CoPdGe (P3m1, trigonal) | DFT-PBE | Drude plasma energy (along c): 4.173 eV | resistivity times mean free path, ρλ (mean over directions): 10.64 10⁻¹⁶ Ω m² | resistivity times mean free path, ρλ (in the basal plane): 9.328 10⁻¹⁶ Ω m² | resistivity times mean free path, ρλ (along c): 14.83 10⁻¹⁶ Ω m²
Co2Pd (I4/mmm) | DFT-PBE | Drude plasma energy (along c): 5.333 eV | resistivity times mean free path, ρλ (mean over directions): 7.311 10⁻¹⁶ Ω m² | resistivity times mean free path, ρλ (in the basal plane): 6.053 10⁻¹⁶ Ω m² | resistivity times mean free path, ρλ (along c): 12.51 10⁻¹⁶ Ω m²
FeSe (P63mc, hexagonal) | rev-vdW-DF2 | Drude plasma energy (along c): 2.738 eV | resistivity times mean free path, ρλ (mean over directions): 15.19 10⁻¹⁶ Ω m² | resistivity times mean free path, ρλ (in the basal plane): 12.43 10⁻¹⁶ Ω m² | resistivity times mean free path, ρλ (along c): 27.35 10⁻¹⁶ Ω m²; vs measured: FeSe (P4/nmm): plasma energy 1.36 eV (film, in the basal plane, 300 K, infrared conductivity)
RhNi2 (P-3m1, trigonal) | DFT-PBEsol | Drude plasma energy (along c): 6.317 eV | resistivity times mean free path, ρλ (mean over directions): 4.619 10⁻¹⁶ Ω m² | resistivity times mean free path, ρλ (in the basal plane): 4.370 10⁻¹⁶ Ω m² | resistivity times mean free path, ρλ (along c): 5.213 10⁻¹⁶ Ω m²
1T-VTe2 | PBE+D3(BJ) | Drude plasma energy (along c): 1.986 eV | resistivity times mean free path, ρλ (mean over directions): 20.96 10⁻¹⁶ Ω m² | resistivity times mean free path, ρλ (in the basal plane): 16.55 10⁻¹⁶ Ω m² | resistivity times mean free path, ρλ (along c): 44.88 10⁻¹⁶ Ω m²
CoPtNi (P3m1, trigonal) | DFT-PBEsol | Drude plasma energy (along c): 5.443 eV | resistivity times mean free path, ρλ (mean over directions): 5.992 10⁻¹⁶ Ω m² | resistivity times mean free path, ρλ (in the basal plane): 5.064 10⁻¹⁶ Ω m² | resistivity times mean free path, ρλ (along c): 9.460 10⁻¹⁶ Ω m²
CoAlCu2 (P4mm) | DFT-PBEsol | Drude plasma energy (along c): 3.801 eV | resistivity times mean free path, ρλ (mean over directions): 11.55 10⁻¹⁶ Ω m² | resistivity times mean free path, ρλ (in the basal plane): 10.30 10⁻¹⁶ Ω m² | resistivity times mean free path, ρλ (along c): 15.23 10⁻¹⁶ Ω m²
HfVGe2 (R-3m, rhombohedral), with the lattice vectors of HfTiGe2 | DFT-PBE | Drude plasma energy (along c): 2.836 eV | resistivity times mean free path, ρλ (mean over directions): 22.43 10⁻¹⁶ Ω m² | resistivity times mean free path, ρλ (in the basal plane): 20.87 10⁻¹⁶ Ω m² | resistivity times mean free path, ρλ (along c): 26.37 10⁻¹⁶ Ω m²
CoFe (P4/nmm, tetragonal) | DFT-PBEsol | Drude plasma energy (along c): 5.369 eV | resistivity times mean free path, ρλ (mean over directions): 7.160 10⁻¹⁶ Ω m² | resistivity times mean free path, ρλ (in the basal plane): 6.040 10⁻¹⁶ Ω m² | resistivity times mean free path, ρλ (along c): 11.38 10⁻¹⁶ Ω m²
Ta2Ni (I4/mcm, tetragonal), with the lattice vectors of Zr2Ni | DFT-PBEsol (remark: doubtful) | Drude plasma energy (along c): 3.614 eV
CoCuAl2 (R3m) | DFT-PBEsol | Drude plasma energy (along c): 5.598 eV | resistivity times mean free path, ρλ (mean over directions): 8.891 10⁻¹⁶ Ω m² | resistivity times mean free path, ρλ (in the basal plane): 8.977 10⁻¹⁶ Ω m² | resistivity times mean free path, ρλ (along c): 8.724 10⁻¹⁶ Ω m²
RhPt2Ni (P3m1, trigonal), with the lattice vectors of RhCo2Ni | DFT-PBE | Drude plasma energy (along c): 5.708 eV | resistivity times mean free path, ρλ (mean over directions): 4.846 10⁻¹⁶ Ω m² | resistivity times mean free path, ρλ (in the basal plane): 4.281 10⁻¹⁶ Ω m² | resistivity times mean free path, ρλ (along c): 6.585 10⁻¹⁶ Ω m²
FePtNi2 (P-3m1, trigonal) | DFT-PBE | Drude plasma energy (along c): 4.540 eV | resistivity times mean free path, ρλ (mean over directions): 6.521 10⁻¹⁶ Ω m² | resistivity times mean free path, ρλ (in the basal plane): 5.388 10⁻¹⁶ Ω m² | resistivity times mean free path, ρλ (along c): 11.25 10⁻¹⁶ Ω m²
NiAgPt2 (P4/mmm, tetragonal) | DFT-PBE | Drude plasma energy (along c): 5.250 eV | resistivity times mean free path, ρλ (mean over directions): 8.114 10⁻¹⁶ Ω m² | resistivity times mean free path, ρλ (in the basal plane): 7.527 10⁻¹⁶ Ω m² | resistivity times mean free path, ρλ (along c): 9.611 10⁻¹⁶ Ω m²
Cu2CoNi (I-4m2, tetragonal) | DFT-PBEsol | Drude plasma energy (along c): 5.769 eV | resistivity times mean free path, ρλ (mean over directions): 7.331 10⁻¹⁶ Ω m² | resistivity times mean free path, ρλ (in the basal plane): 7.147 10⁻¹⁶ Ω m² | resistivity times mean free path, ρλ (along c): 7.729 10⁻¹⁶ Ω m²
NbNiCo2 (P4/mmm, tetragonal) | DFT-PBEsol | Drude plasma energy (along c): 3.585 eV | resistivity times mean free path, ρλ (mean over directions): 13.98 10⁻¹⁶ Ω m² | resistivity times mean free path, ρλ (in the basal plane): 12.88 10⁻¹⁶ Ω m² | resistivity times mean free path, ρλ (along c): 16.86 10⁻¹⁶ Ω m²
AlCu (P63/mmc, hexagonal), with the lattice vectors of SnCu | DFT-PBE (remark: doubtful) | Drude plasma energy (along c): 8.050 eV
NiPd (R-3m) | DFT-PBE | Drude plasma energy (along c): 5.624 eV | resistivity times mean free path, ρλ (mean over directions): 6.188 10⁻¹⁶ Ω m² | resistivity times mean free path, ρλ (in the basal plane): 5.765 10⁻¹⁶ Ω m² | resistivity times mean free path, ρλ (along c): 7.253 10⁻¹⁶ Ω m²